Computed values

LaScO$_{4}$ in Cm, monoclinic was studied in DFT-PBEsol, where its V/N equals 12.7 Å3/atom.
Within DFT (LDA), GaAl$_{2}$Sb$_{3}$ in C222, orthorhombic is found to have a V/N of 28.2 Å3/atom.
Within LAK, MoRuNi$_{2}$ in I4/mmm, tetragonal is found to have a V/N of 13.0 Å3/atom.
Within DFT-HSE06, Li$_{4}$OBr$_{2}$ in I4/mmm, tetragonal is found to have a V/N of 15.0 Å3/atom.
CGe$_{2}$Pb$_{4}$Si in I$\bar{4}$2m, tetragonal was studied in PET-MAD-S 1.6 (machine-learned potential), where its V/N equals 27.8 Å3/atom.
BaSrCuZn in R3m, rhombohedral was studied in DFT-HSE06, where its V/N equals 36.5 Å3/atom.
stannane in C2/c, monoclinic (under 8 GPa pressure) was studied in rVV10, where its V/N equals 9.7 Å3/atom.
Within DFT-HSE06, CaMgYWO$_{6}$ in Cm, monoclinic is found to have a V/N of 12.4 Å3/atom.
Within SG4, AuCd-type NbPt (-1.6% strain applied along the [001] axis) is found to have a V/N of 15.7 Å3/atom.
Within DFT-PBEsol, ordered W$_{0.75}$Mo$_{0.25}$N in P3m1, trigonal is found to have a V/N of 11.5 Å3/atom.
Within DFT-r2SCAN, LiF$_{2}$ in P$\bar{1}$, triclinic is found to have a V/N of 11.2 Å3/atom.
GaB$_{2}$NP$_{2}$ in P3m1, trigonal was studied in rSCAN, where its V/N equals 11.7 Å3/atom.
rocksalt strontium oxide was studied in AM05, where its V/N equals 16.9 Å3/atom. Experimentally, it has a volume of 17.01 Å³/atom (diffraction).
Within DFT (LDA), LaRhAl$_{4}$Si$_{2}$ in P4/mmm, tetragonal is found to have a V/N of 17.5 Å3/atom.
Na$_{2}$CaO$_{2}$ in P$\bar{3}$m1, trigonal was studied in PET-OMat-S+D3(BJ) (machine-learned potential), where its V/N equals 13.5 Å3/atom.
Within DFT (LDA), AuNi$_{5}$Sn$_{2}$ in I4/mmm, tetragonal is found to have a V/N of 13.1 Å3/atom.
Within PET-OMAD-S (machine-learned potential), vanadium diphosphide in C2/m, monoclinic is found to have a V/N of 13.3 Å3/atom.
MgHfGeO$_{5}$ in Cmc2$_{1}$, orthorhombic was studied in DFT-r2SCAN, where its V/N equals 11.9 Å3/atom.
Lu$_{2}$PbI$_{2}$ in R$\bar{3}$m, rhombohedral was studied in HSE06+D3(BJ), where its V/N equals 32.4 Å3/atom.
Ir$_{2}$AgZn$_{4}$ in Cmmm, orthorhombic was studied in r2SCAN+SOC, where its V/N equals 15.3 Å3/atom.
Ca3ZnO4 in Cmmm was studied in DFT-r2SCAN, where its V/N equals 12.7 Å3/atom.
Within PBEsol+D3(BJ), LiInAs in P$\bar{3}$m1, trigonal is found to have a V/N of 21.6 Å3/atom.
Within DFT-r2SCAN, chalcopyrite CdGeP2 in I-42d (-1.5% uniaxial strain along [001]) is found to have a V/N of 22.4 Å3/atom. When unstrained CdGeP2 (I-42d) is measured, the volume is 22.15 Å³/atom (diffraction).
Y$_{6}$Zn$_{3}$AlGa$_{2}$ in Immm, orthorhombic (+1.2% strain applied along the [001] axis) was studied in DFT-r2SCAN, where its V/N equals 22.9 Å3/atom.
Within DFT-PBEsol, Ag$_{5}$Sn in P2/m, monoclinic is found to have a V/N of 17.6 Å3/atom.
diplatinum silicide in Fm$\bar{3}$m, cubic was studied in LAK, where its V/N equals 15.8 Å3/atom. Experiment gives Pt2Si (I4/mmm) a volume of 15.49 Å³/atom (diffraction).
Within MACE-MPA-0 (machine-learned potential), VIr$_{3}$ in Pm$\bar{3}$m, cubic is found to have a V/N of 14.2 Å3/atom. In experiments on it, the volume is 13.83 Å³/atom (diffraction).
Fe$_{2}$Co$_{3}$Ni in C2/m, monoclinic was studied in PET-OMat-S (machine-learned potential), where its V/N equals 11.1 Å3/atom.
Within LAK, Ti2InSb3 in P-4m2 is found to have a V/N of 22.8 Å3/atom.
HfCu$_{3}$S$_{4}$ in P$\bar{4}$3m, cubic was studied in DFT-PBEsol, where its V/N equals 20.3 Å3/atom.
Within DFT-r2SCAN, antiperovskite Co$_{3}$InN is found to have a V/N of 11.2 Å3/atom.
tetragonal Zn2AsBr in I-42d, #122 was studied in r2SCAN+D3(BJ), where its V/N equals 24.4 Å3/atom.